Calculated properties

At the PET-OMAD-S+D3(BJ) (machine-learned potential) level, ordered In0.25Ga0.75Se0.25S0.75 [P3m1, trigonal] shows a VRH shear modulus G of 21.86 GPa, a Hill-averaged Young's modulus of 55.39 GPa, a second-order elastic constant C11 of 97.69 GPa, a second-order elastic constant C12 of 32.15 GPa, a second-order elastic constant C13 of 15.25 GPa and a second-order elastic constant C33 of 55.27 GPa.
According to PBEsol, 6H-ZnS (P63mc (form 2) before relaxation) has a VRH shear modulus G of 33.94 GPa, a Hill-averaged Young's modulus of 91.45 GPa, a second-order elastic constant C11 of 144.0 GPa, a second-order elastic constant C12 of 83.40 GPa and a second-order elastic constant C13 of 68.36 GPa. Measurements on ZnS (zinc blende, F-43m) find a Young's modulus of 74.5 GPa. Measurements on ZnS (β, F-43m) find a shear modulus of 31.2 GPa.
At the MACE-MPA-0 (machine-learned potential) level, IrCo3Si4 [R3] shows a VRH shear modulus G of 115.4 GPa, a Hill-averaged Young's modulus of 300.2 GPa, a second-order elastic constant C11 of 396.9 GPa, a second-order elastic constant C12 of 165.7 GPa, a second-order elastic constant C13 of 176.5 GPa and a second-order elastic constant C33 of 435.8 GPa.
According to r2SCAN, BaZrSe3 [Pnma] has a VRH shear modulus G of 26.23 GPa, a Hill-averaged Young's modulus of 66.18 GPa, a VRH Poisson's ratio of 0.262, an isotropic aggregate VP of 3.830 km/s and a vt (polycrystal) of 2.176 km/s.
At the PET-OMat-S (machine-learned potential) level, Zn2SeTe [P3m1] shows a VRH shear modulus G of 22.56 GPa, a Hill-averaged Young's modulus of 58.28 GPa, a second-order elastic constant C11 of 79.09 GPa, a second-order elastic constant C12 of 35.64 GPa, a second-order elastic constant C13 of 23.86 GPa and a second-order elastic constant C33 of 94.58 GPa.
At the PET-OMat-S (machine-learned potential) level, scandium gallium aluminum nitride (ScGaAl4N6) [Cm, monoclinic] shows a VRH shear modulus G of 97.57 GPa and a Hill-averaged Young's modulus of 247.3 GPa.
According to PET-MAD-S 1.6 (machine-learned potential), Mg2PBr [P3m1] has a VRH shear modulus G of 21.84 GPa, a Hill-averaged Young's modulus of 57.27 GPa, a second-order elastic constant C11 of 98.26 GPa, a second-order elastic constant C12 of 29.49 GPa, a second-order elastic constant C13 of 23.72 GPa and a second-order elastic constant C33 of 104.3 GPa.
At the PET-OMAD-S (machine-learned potential) level, wurtzite BP [P63mc] shows a VRH shear modulus G of 137.6 GPa, a Hill-averaged Young's modulus of 321.9 GPa, a second-order elastic constant C11 of 359.8 GPa, a second-order elastic constant C12 of 80.85 GPa, a second-order elastic constant C13 of 42.24 GPa and a second-order elastic constant C33 of 412.0 GPa. Experimentally, BP (F-43m) has a shear modulus of 136 GPa and a Young's modulus of 362 GPa (polycrystal, nanoindentation).
According to PET-OMat-S (machine-learned potential), Ru5Mo3 [R32] has a VRH shear modulus G of 52.38 GPa, a Hill-averaged Young's modulus of 147.4 GPa, a second-order elastic constant C11 of 351.2 GPa, a second-order elastic constant C12 of 222.5 GPa, a second-order elastic constant C13 of 224.4 GPa and a second-order elastic constant C33 of 332.9 GPa.
According to PET-OMAD-S (machine-learned potential), BaCaAu2Si2 [Pmm2] has a VRH shear modulus G of 26.20 GPa and a Hill-averaged Young's modulus of 69.07 GPa.
At the MACE-MPA-0+D3(BJ) (machine-learned potential) level, cadmium indium tin oxide (CdIn2SnO6) [P-3m1, trigonal] shows a VRH shear modulus G of 31.45 GPa, a Hill-averaged Young's modulus of 88.07 GPa, a second-order elastic constant C11 of 181.4 GPa, a second-order elastic constant C12 of 123.5 GPa, a second-order elastic constant C13 of 124.9 GPa and a second-order elastic constant C33 of 220.0 GPa.
According to rigid-ion Morse (force field), B4 MgO has a VRH shear modulus G of 28.03 GPa, a Hill-averaged Young's modulus of 77.78 GPa, a second-order elastic constant C11 of 171.6 GPa, a second-order elastic constant C12 of 116.5 GPa, a second-order elastic constant C13 of 103.4 GPa and a second-order elastic constant C33 of 109.0 GPa. In the lab, MgO (Fm-3m) shows a Young's modulus of 332 GPa (298 K, Irtran 5). In the lab, MgO (periclase, Fm-3m) shows a shear modulus of 130.8 GPa (298 K).
At the MACE-MPA-0 (machine-learned potential) level, magnesium ruthenium carbide (Mg3RuC4) [Immm, orthorhombic] shows a VRH shear modulus G of 53.62 GPa and a Hill-averaged Young's modulus of 137.7 GPa.
At the PBE+D3(BJ) level, GeSSe [P3m1] shows a VRH shear modulus G of 23.11 GPa, a Hill-averaged Young's modulus of 57.82 GPa, a second-order elastic constant C11 of 132.0 GPa, a second-order elastic constant C12 of 41.45 GPa, a second-order elastic constant C13 of 14.32 GPa and a second-order elastic constant C33 of 32.56 GPa.
At the PBE+U+D3(BJ) level, copper indium scandium oxide (Cu2InScO4) [P-3m1, trigonal] shows a VRH shear modulus G of 36.57 GPa, a Hill-averaged Young's modulus of 100.2 GPa, a second-order elastic constant C11 of 189.9 GPa, a second-order elastic constant C12 of 69.01 GPa and a second-order elastic constant C13 of 87.96 GPa.
At the SevenNet-l3i5 (machine-learned potential) level, InGaAl2N4 [P3m1] shows a VRH shear modulus G of 82.16 GPa, a Hill-averaged Young's modulus of 211.2 GPa, a second-order elastic constant C11 of 284.1 GPa, a second-order elastic constant C12 of 117.8 GPa, a second-order elastic constant C13 of 89.37 GPa and a second-order elastic constant C33 of 313.6 GPa.
At the MACE-MPA-0 (machine-learned potential) level, Ba2TiPbO6 [Fm-3m] shows a VRH shear modulus G of 72.59 GPa, a Hill-averaged Young's modulus of 183.8 GPa, a second-order elastic constant C11 of 226.8 GPa, a second-order elastic constant C12 of 83.01 GPa, a second-order elastic constant C44 of 73.04 GPa and a VRH Poisson's ratio of 0.266.
At the PBE level, RbF [P63/mmc] shows a VRH shear modulus G of 5.83 GPa, a Hill-averaged Young's modulus of 15.93 GPa, an energy relative to the rock-salt phase of 30.85 meV/atom, a VRH Poisson's ratio of 0.367 and an isotropic aggregate VP of 3.019 km/s. In experiments on RbF (NaCl structure, Fm-3m), the Young's modulus is 33.35 GPa (polycrystal, 298 K, Voigt-Reuss-Hill average of single-crystal constants, from single-crystal elastic constants). In experiments on RbF (rock salt, Fm-3m), the shear modulus is 12.74 GPa (single crystal, 300 K, Hill average from single-crystal constants, ultrasonic pulse), the Poisson's ratio is 0.303 (single crystal, 300 K, Hill average from single-crystal constants, ultrasonic pulse) and the longitudinal speed of sound is 3.416 km/s (295 K, Hill average of single-crystal constants, ultrasonic pulse).
At the PET-MAD-S 1.6 (machine-learned potential) level, LuNaSSe [I41md] shows a VRH shear modulus G of 39.18 GPa, a Hill-averaged Young's modulus of 94.59 GPa, a second-order elastic constant C11 of 144.4 GPa, a second-order elastic constant C12 of 22.48 GPa, a second-order elastic constant C13 of 19.74 GPa and a second-order elastic constant C33 of 85.86 GPa.
At the rev-vdW-DF2 level, HfSSe [P3m1] shows a VRH shear modulus G of 25.44 GPa, a Hill-averaged Young's modulus of 61.86 GPa, a second-order elastic constant C11 of 130.7 GPa, a second-order elastic constant C12 of 25.73 GPa and a second-order elastic constant C13 of 8.65 GPa.
At the PBEsol level, ilmenite-type ZnSnO3 [R-3] shows a VRH shear modulus G of 44.46 GPa, a Hill-averaged Young's modulus of 122.2 GPa, a second-order elastic constant C11 of 293.6 GPa, a second-order elastic constant C12 of 150.1 GPa and a second-order elastic constant C13 of 99.03 GPa.
According to PET-OMat-S (machine-learned potential), Mn2Fe2CoNi3 intermetallic [P4mm, tetragonal] has a VRH shear modulus G of 84.76 GPa, a Hill-averaged Young's modulus of 205.4 GPa, a second-order elastic constant C11 of 248.6 GPa, a second-order elastic constant C12 of -22.53 GPa, a second-order elastic constant C13 of 106.7 GPa and a second-order elastic constant C33 of 243.4 GPa.
At the SevenNet-l3i5 (machine-learned potential) level, sodium tantalum niobium oxide (Na3Ta2NbO9) [P-3m1, trigonal] shows a VRH shear modulus G of 99.82 GPa, a Hill-averaged Young's modulus of 254.5 GPa, a second-order elastic constant C11 of 314.0 GPa, a second-order elastic constant C12 of 108.1 GPa, a second-order elastic constant C13 of 143.2 GPa and a second-order elastic constant C33 of 278.8 GPa.
At the PBE level, CuAu-ordered Ga0.5Al0.5N shows a VRH shear modulus G of 110.8 GPa, a Hill-averaged Young's modulus of 276.5 GPa, a second-order elastic constant C11 of 366.8 GPa, a second-order elastic constant C12 of 43.13 GPa and a second-order elastic constant C13 of 139.7 GPa.